Cr2Te3 (R-3), +1% biaxial strain in the (11-20) plane; DFT (LDA); magnetic moment: 1.21 μB/atom [experiment: unstrained Cr2Te3 (P-31c): net moment 0.8 μB/atom (from magnetisation measurements)]
SiWO4 (Cmmm); PET-MAD-S 1.6 (machine-learned potential); lowest optical phonon at the zone centre (negative if imaginary): 158.9 cm⁻¹
diamond cubic Si (Fd-3m); GW (G0W0@LDA); calculated smallest direct gap: 3.179 eV [experiment: smallest direct gap 3.4 eV (diamond, approximate)]
WS2 (P63/mmc), +4.5% uniaxial strain along [1-100]; LDA+SOC; lowest optical phonon at the zone centre (negative if imaginary): 26.07 cm⁻¹